compound & symmetry & lab value & method & remark & energy of formation [eV per atom] \\
\hline
Mg2Y & I41/amd & Mg2Y (P63/mmc): formation enthalpy = -36.01 kJ/mol, or -0.1244 eV/atom (calorimetry) & HSE06 & doubtful: it includes the strain energy of another functional's geometry & -0.06 \\